Simulation summary

Task: estimate the r²SCAN result for Ba₂YbSbO₆ (space group No. 225).
Answer: formation energy -2.85 eV/atom

Task: estimate the r²SCAN result for Zn₂AlCr₃Se₈ (space group No. 166) (temp. 600 K).
Answer: phonon frequency at which cumulative κ_lat reaches 50% of the total 50 cm-1 and phonon frequency at which cumulative κ_lat reaches 90% of the total 118 cm-1

Task: estimate the r²SCAN+rVV10 result for BiSbTe₂S (space group No. 160) (temp. 300 K).
Answer: median heat-carrier MFP 22 nm, v_median of heat-carrying phonons 1.5 km s⁻¹ and median τph (heat carriers) 15 ps

Task: estimate the HSE06 + SOC result for HgSnS (space group P3m1).
Answer: intrinsic electrical conductivity divided by the relaxation time at 300 K 3.9e-05 ×10¹⁸ per Ω m s, intrinsic electrical conductivity divided by the relaxation time at 600 K 0.037 ×10¹⁸ per Ω m s and intrinsic electrical conductivity divided by the relaxation time at 900 K 0.46 ×10¹⁸ per Ω m s

Q: What does r²SCAN+U give for Ca₂MnWO₆ (space group No. 146)?
A: The Ca root mean square displacement (1D RMSD) at 298 K is 0.089 angstrom, the Mn root mean square displacement (1D RMSD) at 298 K is 0.077 angstrom, the W root mean square displacement (1D RMSD) at 298 K is 0.062 angstrom and the O root mean square displacement (1D RMSD) at 298 K is 0.089 angstrom.

Q: What does r²SCAN + SOC give for negative charge carriers (e⁻) in anticotunnite Li₂O?
A: The Seebeck coefficient at 600 K and a carrier concentration of 1e+18 cm⁻³ is -556 uV/K, the Seebeck coefficient at 600 K and a carrier concentration of 1e+19 cm⁻³ is -360 uV/K, the Seebeck coefficient at 600 K and a carrier concentration of 1e+20 cm⁻³ is -174 uV/K and the Seebeck coefficient at 600 K and a carrier concentration of 1e+21 cm⁻³ is -51 uV/K.

Q: What does HSE06 + SOC give for SrLaAsTe (space group No. 160)?
A: The intrinsic electrical conductivity divided by the relaxation time at 600 K is 0.00011 ×10¹⁸ per Ω m s and the intrinsic electrical conductivity divided by the relaxation time at 900 K is 0.0078 ×10¹⁸ per Ω m s.

Q: What does r²SCAN give for MgAu2O4 (space group I41/a) (remark: has imaginary modes; without LO-TO splitting)?
A: The highest Γ-point phonon frequency is 626 cm-1.

Q: What does r²SCAN + SOC give for positive charge carriers (holes) in Na₂Pd(SeO₄)₂ (space group No. 2) (remark: The holes are so heavy that they may hop rather than move in bands, which the calculation assumes)?
A: The Seebeck coefficient at 300 K and a carrier concentration of 1e+18 cm⁻³ is 796 uV/K, the Seebeck coefficient at 300 K and a carrier concentration of 1e+19 cm⁻³ is 597 uV/K, the Seebeck coefficient at 300 K and a carrier concentration of 1e+20 cm⁻³ is 398 uV/K and the Seebeck coefficient at 300 K and a carrier concentration of 1e+21 cm⁻³ is 195 uV/K.

Q: What does r²SCAN+rVV10 give for Rb₄ZnSb₂ (space group No. 166) (temp. 300 K)?
A: The a-axis lattice thermal conductivity of a single 100 nm grain is 0.67 W/(m·K), the single-grain lattice thermal conductivity κl (b axis, 100 nm grain) is 0.67 W/(m·K) and the phonon thermal conductivity in the c direction inside one 100 nm grain is 0.52 W/(m·K).

Q: What does HSE06 + SOC give for negative charge carriers (e⁻) in wurtzite BeS?
A: The Seebeck coefficient at 900 K and a carrier concentration of 1e+18 cm⁻³ is -618 uV/K, the Seebeck coefficient at 900 K and a carrier concentration of 1e+19 cm⁻³ is -421 uV/K, the Seebeck coefficient at 900 K and a carrier concentration of 1e+20 cm⁻³ is -242 uV/K and the Seebeck coefficient at 900 K and a carrier concentration of 1e+21 cm⁻³ is -150 uV/K.

Q: What does r²SCAN+rVV10 give for Cs₂CoS₂ (space group No. 72) (temp. 300 K)?
A: The phonon frequency at which cumulative κ_lat reaches 50% of the total is 30 cm-1 and the phonon frequency at which cumulative κ_lat reaches 90% of the total is 120 cm-1.

Experimentally, TiNb2O7 (monoclinic Wadsley-Roth, C2/m) has a highest zone-centre phonon of 998.1 cm⁻¹ (powder, nanostructure, Raman spectroscopy).
Task: estimate the r²SCAN result for TiNb2O7 (space group Cm) (remark: has imaginary modes; without LO-TO splitting).
Answer: highest Γ-point phonon frequency 1038 cm-1

Q: What does HSE give for negative charge carriers (e⁻) in rock-salt ErSb (space group No. 225)?
A: The max. power factor/τ (T = 300 K) is 1.0 ×10¹⁰ W/(m K² s), the max. power factor/τ (T = 600 K) is 4.0 ×10¹⁰ W/(m K² s) and the max. power factor/τ (T = 900 K) is 8.9 ×10¹⁰ W/(m K² s).

In the lab, PbZrO3 (Pbam) shows a refractive index of 2.16 (at 589 nm, least principal value).
Q: What does r²SCAN give for PbZrO₃ (space group No. 32)?
A: The refractive index for polarisation parallel to the a-axis is 2.318, the refractive index for polarisation parallel to the b-axis is 2.355 and the nc is 2.328.

Task: estimate the r²SCAN result for Ba₂CaIn₂O₆ (space group No. 139) (remark: has imaginary modes).
Answer: frequency of the most unstable phonon mode -104 cm-1, max. phonon frequency 699 cm-1 and maximum longitudinal phonon frequency at the Gamma point 669 cm-1

Task: estimate the r²SCAN + SOC result for positive charge carriers (holes) in rock-salt TbSb (remark: The undoped crystal's own electrons and holes change the coefficient by 10 μV/K or more up to 10²¹ per cm³ at 300 K, up to 10²¹ at 600 K and up to 10²¹ at 900 K, and the second set's often at heavier doping and lower temperature too. Those values, of which some even have their sign reversed, hang on the overlap, and on giving electrons and holes the same relaxation time. r2SCAN can close a real gap. In the DFT code and without spin-orbit coupling, HSE06 gives these bands no gap).
Answer: Seebeck coefficient at 600 K and a carrier concentration of 1e+18 cm⁻³ -13 uV/K, Seebeck coefficient at 600 K and a carrier concentration of 1e+19 cm⁻³ -13 uV/K, Seebeck coefficient at 600 K and a carrier concentration of 1e+20 cm⁻³ -11 uV/K and Seebeck coefficient at 600 K and a carrier concentration of 1e+21 cm⁻³ 7 uV/K

Task: estimate the r²SCAN and r²SCAN+rVV10 result for AgGaSnSe₄ (space group No. 82) (remark: signs depend on the cell's orientation).
Answer: electrooptic constant r41 -5.61 pm/V, electrooptic constant r63 -4.23 pm/V, electrooptic constant r13 1.22 pm/V and electrooptic constant r51 0.78 pm/V

Q: What does r²SCAN give for KSi₂N₃ (space group No. 36)?
A: The K root mean square displacement (1D RMSD) at 298 K is 0.073 angstrom, the Si root mean square displacement (1D RMSD) at 298 K is 0.050 angstrom and the N root mean square displacement (1D RMSD) at 298 K is 0.062 angstrom.

Q: What does r²SCAN + SOC give for holes in Ba2ZnTeO6 (space group R-3m)?
A: The Seebeck coefficient at 600 K and a carrier concentration of 1e+18 cm⁻³ is 778 uV/K, the Seebeck coefficient at 600 K and a carrier concentration of 1e+19 cm⁻³ is 579 uV/K, the Seebeck coefficient at 600 K and a carrier concentration of 1e+20 cm⁻³ is 381 uV/K and the Seebeck coefficient at 600 K and a carrier concentration of 1e+21 cm⁻³ is 182 uV/K.

Q: What does r²SCAN + SOC give for Ba₂GeAs₂ (space group No. 14) (remark: The undoped crystal's own electrons and holes change the coefficient by 10 μV/K or more up to 10¹⁸ per cm³ at 600 K and up to 10¹⁹ at 900 K, and the second set's often at heavier doping and lower temperature too. Those values, of which some even have their sign reversed, hang on the gap, and on giving electrons and holes the same relaxation time. r2SCAN usually makes a gap too narrow. HSE06 gives these bands a gap of 0.91 eV)?
A: The intrinsic conductivity normalised by the scattering time τ along the axis of highest σ at 600 K is 0.018 ×10¹⁸ per Ω m s, the intrinsic conductivity normalised by the scattering time τ along the axis of highest σ at 900 K is 0.28 ×10¹⁸ per Ω m s, the undoped conductivity-to-relaxation-time ratio in the second most conductive principal direction at 600 K is 0.0082 ×10¹⁸ per Ω m s, the undoped conductivity-to-relaxation-time ratio in the second most conductive principal direction at 900 K is 0.13 ×10¹⁸ per Ω m s, the σ/τ (no doping, third principal direction, T = 600 K) is 0.0071 ×10¹⁸ per Ω m s and the σ/τ (no doping, third principal direction, T = 900 K) is 0.097 ×10¹⁸ per Ω m s.

Task: estimate the r²SCAN result for AgCO3 (space group C2/c).
Answer: silver phonon band centre 134 cm-1, carbon phonon band centre 952 cm-1 and oxygen phonon band centre 492 cm-1

Q: What does r²SCAN give for filled skutterudite CeFe₄P₁₂?
A: The average self-force constant of Ce is 121 N/m, the average self-force constant of Fe is 335 N/m and the average self-force constant of P is 214 N/m.

Q: What does r²SCAN give for TiCo₆Ge₆ (space group No. 191)?
A: The bulk modulus (K) is 188 GPa.

Task: estimate the r²SCAN + SOC result for holes in Ba2Nb2O7 (space group Cmc21).
Answer: Seebeck coefficient at 600 K and a carrier concentration of 1e+18 cm⁻³ 767 uV/K, Seebeck coefficient at 600 K and a carrier concentration of 1e+19 cm⁻³ 569 uV/K, Seebeck coefficient at 600 K and a carrier concentration of 1e+20 cm⁻³ 369 uV/K and Seebeck coefficient at 600 K and a carrier concentration of 1e+21 cm⁻³ 164 uV/K

Q: What does r²SCAN+rVV10 and r²SCAN give for HgCdTe2 (space group P-4m2)?
A: The average electronic dielectric constant is 10.74.

Q: What does r²SCAN give for Rb₂NaCo(CN)₆ (space group No. 14)?
A: The average self-force constant of Rb is 23 N/m, the average self-force constant of Na is 45 N/m, the average self-force constant of Co is 597 N/m, the average self-force constant of C is 741 N/m and the average self-force constant of N is 624 N/m.

Task: estimate the r²SCAN result for Cu₂MgSiTeSe₃ (space group No. 8) (remark: without LO-TO splitting).
Answer: highest Γ-point phonon frequency 395 cm-1

Task: estimate the r²SCAN+rVV10 result for Pb₂(HF₂)(PF₆)F₂ (space group No. 2).
Answer: theoretical direct gap Eg,dir with spin-orbit coupling included 5.54 eV

Q: What does r²SCAN give for Cu2ZnGeTe2S2 (space group C2) (at 300 K)?
A: The lattice component of thermal conductivity (κl) is 6.3 W/(m·K), the κL (isotopically pure) is 6.5 W/(m·K), the lattice contribution to the thermal conductivity with 100 nm grains is 2.9 W/(m·K), the lattice thermal diffusivity is 3.7 mm²/s, the constant-volume heat capacity is 1.72 MJ/(m³ K) and the heat-capacity-weighted anharmonic phonon linewidth as a percentage of frequency is 2.1.

Task: estimate the r²SCAN result for Rb₃AuSi₄ (space group No. 59).
Answer: rubidium phonon band centre 65 cm-1, gold phonon band centre 76 cm-1 and silicon phonon band centre 253 cm-1

Q: What does HSE06 + SOC give for negative charge carriers (e⁻) in defect chalcopyrite ZnAl₂Te₄?
A: The peak relaxation-time-normalized power factor at 300 K with S at least 100 μV K⁻¹ in absolute value is 9.6 ×10¹⁰ W/(m K² s) and the peak relaxation-time-normalized power factor at 600 K with S at least 100 μV K⁻¹ in absolute value is 40 ×10¹⁰ W/(m K² s).